1. NbPt6Ga (space group P4/mmm, #123): MACE-MPA-0 (machine-learned potential) cell volume per atom 15.7 Å³ per atom
2. YAl3Si2O10 (space group Pnn2): SevenNet-l3i5 (machine-learned potential) cell volume per atom 12.5 Å³ per atom
3. germanium(IV) fluoride (space group I-43m, #217): PBEsol+D3(BJ) cell volume per atom 15.0 Å³ per atom [measured: volume = 16.50 Å³/atom (diffraction)]
4. Ti2PtS4Se2 (space group P3m1, #156): r2SCAN+D3(BJ) cell volume per atom 20.1 Å³ per atom